{"compound": "AuCuSn2", "space_group": "P-3m1", "system": "+3% biaxial strain in the (10-10) plane", "method": "PET-MAD-S 1.6 (machine-learned potential)", "energy relative to the unstrained cell [meV/atom]": 12.02, "mean in-plane stress, positive in tension [GPa]": 3.051}
{"compound": "Bi2SSeTe", "space_group": "P21/m", "method": "HSE06 hybrid DFT", "calculated band gap [eV]": 0.6}
{"compound": "lead zinc selenide Pb6ZnSe7", "space_group": "R-3m", "method": "MACE-MPA-0 (machine-learned potential)", "remark": "without LO-TO splitting", "top optical phonon [cm-1]": 175}
{"compound": "SnSiO4", "space_group": "F-43m", "method": "PBE0", "calculated smallest direct gap [eV]": 5.459}
{"compound": "MnFeAl2Sn2 intermetallic", "space_group": "P-4m2", "system": "biaxial ε∥ = -1.2%, (001) plane", "method": "DFT-LDA", "calculated band gap [eV]": 0.0}
{"compound": "Zr2TaNbN4", "space_group": "Pmm2", "method": "optB88-vdW", "energy of formation [eV/atom]": -1.7}
{"compound": "ZrTiSe4", "space_group": "I-4m2", "system": "+4.5% biaxial strain in the (001) plane", "method": "DFT-LDA", "remark": "doubtful", "density of states within about 0.2 eV of the Fermi level [states/eV per atom]": 0.220}
{"compound": "KFeTe2", "space_group": "C2/c", "system": "+3% biaxial strain in the (010) plane", "method": "DFT (PBE)", "largest spin moment on one atom [μB]": 2.965, "energy relative to the unstrained cell [meV/atom]": 6.087, "mean in-plane stress, positive in tension [GPa]": 0.900}
{"compound": "vacancy-ordered double perovskite WCs2Cl6", "method": "DFT-LDA", "density of states within about 0.2 eV of the Fermi level [states/eV per atom]": 1.275}
{"compound": "GeSi2N4", "space_group": "Cc", "system": "[100] axis strained uniaxially by +1.6%", "method": "DFT (PBE)", "lattice constant a [Å]": 6.683, "lattice constant b [Å]": 9.341, "lattice constant c [Å]": 5.732, "density [g/cm³]": 4.218, "mean distance to the nearest neighbour [Å]": 1.766, "shortest distance from Si to its first shell of neighbours [Å]": 1.732}
{"compound": "As2Sb2Se3Te3", "space_group": "C2/m", "method": "MACE-MPA-0 (machine-learned potential)", "remark": "without LO-TO splitting", "top optical phonon [cm-1]": 202}
{"compound": "AlN", "system": "sheet", "method": "r2SCAN+D4", "electron affinity [eV]": 2.1}
{"compound": "CdTe", "space_group": "P63mc", "method": "DFT (PBEsol)", "volume [Å³/atom]": 34, "lab value": "CdTe (F-43m): volume = 34.01 Å³/atom (diffraction)"}
{"compound": "magnesium titanium manganese oxide Mg2TiMnO6", "space_group": "P4/mmm", "method": "DFT-LDA", "remark": "not the ground state", "volume [Å³/atom]": 10}
{"compound": "manganese boride MnB2", "space_group": "P6/mmm", "system": "biaxial ε∥ = -0.8%, (0001) plane", "method": "DFT (PBEsol)", "strain normal to the (0001) plane [%]": 0.672}
{"compound": "Li2CaSiO4", "space_group": "I-42m", "system": "at 7.5 GPa", "method": "SCAN", "calculated smallest direct gap [eV]": 7.078}
{"compound": "TlSe-type InTlS2", "system": "shear strain of +3% between the [001] and [100] directions", "method": "r2SCAN meta-GGA", "remark": "without LO-TO splitting", "top optical phonon [cm-1]": 337}
{"compound": "lead zirconium tin oxide Pb2ZrSnO6", "space_group": "R3m", "system": "biaxial ε∥ = +1.6%, (0001) plane", "method": "DFT-LDA", "lattice constant a [Å]": 5.867, "lattice constant c [Å]": 14.16, "density [g/cm³]": 8.501, "mean distance to the nearest neighbour [Å]": 2.113, "shortest distance from Pb to its first shell of neighbours [Å]": 2.423, "longest distance from Pb to its first shell of neighbours [Å]": 2.451}
{"compound": "Mo2W2GeSi7", "space_group": "P4mm", "system": "(001)-plane biaxial strain: +2.4%, cell clamped out of plane", "method": "DFT (PBE)", "density of states within about 0.4 eV of the Fermi level [states/eV per atom]": 0.145, "energy relative to the unstrained cell [meV/atom]": 23.18, "mean in-plane stress, positive in tension [GPa]": 10.68}
{"compound": "indium gallium aluminum phosphide In2GaAl3P6", "space_group": "P3m1", "system": "in the In2GaAl3As6 lattice", "method": "DFT (PBE)", "mean distance to the nearest neighbour [Å]": 2.507, "mean distance from the P site to its 4 nearest neighbours [Å]": 2.549}
{"compound": "zirconium manganese telluride Zr6MnTe2", "space_group": "P-62m", "system": "biaxial ε∥ = -3%, (10-10) plane", "method": "DFT (PBE)", "net moment [μB/atom]": 0.1}
{"compound": "MgB2Cl8", "space_group": "P-3m1", "method": "PBEsol+D3", "calculated smallest direct gap [eV]": 3.342}
{"compound": "Cu5Co3 intermetallic", "space_group": "P-6m2", "system": "at 4 GPa", "method": "SevenNet-0 (machine-learned potential)", "volume [Å³/atom]": 12}
{"compound": "NiAs3", "space_group": "Im-3", "system": "on the lattice of NiP3", "method": "revPBE", "density of states within about 0.4 eV of the Fermi level [states/eV per atom]": 0.431}